Simulation summary

SnCO2Cl in C2/m, monoclinic by LMBJ -> directionally averaged hole effective mass (harmonic mean) 1.208 mₑ
ordered SnSe0.75S0.25 in Cm, monoclinic by r²SCANh -> calculated band gap 1.15 eV [experiment: SnSe0.75S0.25 (alloy, Pnma): band gap 0.94 eV (300 K)]
Cu2CdSiS2Se2 in Fmm2, orthorhombic by GW (G0W0@r²SCAN) -> calculated minimum vertical band gap 1.411 eV
W4Ni3 in P6/mmm, hexagonal by PET-OMat-S (machine-learned potential) -> softest optical mode frequency at q = 0 (negative if unstable) 37.85 cm⁻¹
Ta2Nb2Ru in I4/mmm, tetragonal by HSE06 hybrid DFT -> mean atomic volume 16.8 Å³ per atom
Co4ZrTaSi4 in Cmmm, orthorhombic, (001) in-plane biaxial strain of -1.6% by PET-MAD-S 1.6 (machine-learned potential) -> ΔE vs. the undeformed cell 8.817 meV atom⁻¹, average of the two in-plane principal stresses (tension taken as positive) -6.965 GPa
Pd5Zn2Cu in I4/mmm, tetragonal by vdW-DF-cx -> calculated band gap 0.00 eV
half-Heusler HfPtGe, ε_[001] = +3.6%, uniaxial by optB88-vdW (remark: without LO-TO splitting) -> ω_max(Γ) 181 cm⁻¹
Bi4As2Se3 in P-3m1, trigonal by rVV10 (remark: without LO-TO splitting) -> ω_max(Γ) 163 cm⁻¹
TiNi2 in Cmcm by DFT (PBEsol) (remark: doubtful: the average over energy may be far from the value at the Fermi level itself, and can even change the other way) -> electronic density of states near the Fermi level (within about 0.2 eV) 0.893 states/eV per atom
W2Pt in I4/mcm by revTPSS -> electronic density of states near the Fermi level (within about 0.2 eV) 0.625 states/eV per atom
Hf2TiSe3Te3 in P3m1, trigonal, at 1.5 GPa by rVV10 -> softest optical mode frequency at q = 0 (negative if unstable) 22.43 cm⁻¹
RuCu2Ag in F-43m by DFT-LDA -> enthalpy of formation 0.55 eV atom⁻¹
YAu2Cd in Fm-3m by HSE06 hybrid DFT (remark: doubtful: it includes the strain energy of another functional's geometry) -> enthalpy of formation -0.69 eV atom⁻¹
CrTaF6 in Fm-3m, cubic by r2SCAN meta-GGA (remark: doubtful: the run may have ended in a false, metastable or unconverged electronic or spin state) -> softest optical mode frequency at q = 0 (negative if unstable) -1022 cm⁻¹
karelianite (V2O3), ε_[0001] = +1.6%, uniaxial by PBEsol+DMFT -> largest long-lived d-shell local moment in the paramagnetic state 1.585 μ_B, max. d-shell μ_inst 2.050 μ_B, quasiparticle mass enhancement factor m*/mb 4.672
HgZn3S3Te in R3m, rhombohedral, ε_[1-100] = -1.6%, uniaxial by HSE06 hybrid DFT (remark: doubtful: the gap is so narrow that the bands may be crossed or inverted) -> calculated band gap 0.09 eV
LiNaGa2S4 in I-4, tetragonal by HSE06 hybrid DFT (remark: doubtful: two programs disagree under PBEsol) -> mean NN distance 2.363 Å, unit-cell parameter c 9.879 Å, mean nearest-neighbour (NN) distance of gallium for a coordination number of 4 2.287 Å
TaVN2 in P-6, hexagonal by HSE06 hybrid DFT -> calculated band gap 0.00 eV
BaSrGe2O6 in Fm-3m, cubic by rigid-ion Morse (force field) -> mean atomic volume 11.6 Å³ per atom
Li2AgCl3 in Immm, orthorhombic by PET-MAD-S 1.6 (machine-learned potential) -> mean atomic volume 19.2 Å³ per atom
CaCo2SiP in I4mm, tetragonal by BEEF-vdW -> mean atomic volume 14.5 Å³ per atom
Fe2CoPd2Ni in P4mm, tetragonal by EAM (force field) -> single-crystal elastic constant C44 94.68 GPa, Poisson's ratio (Voigt–Reuss–Hill average) 0.353, polycrystalline longitudinal sound velocity 4.997 km s⁻¹, transverse wave speed cT in a polycrystalline solid 2.380 km s⁻¹, elastic Debye temperature θD 342.5 K
Si5C3 in Amm2, orthorhombic, at 16 GPa by DFT (PBEsol) -> mean atomic volume 11.1 Å³ per atom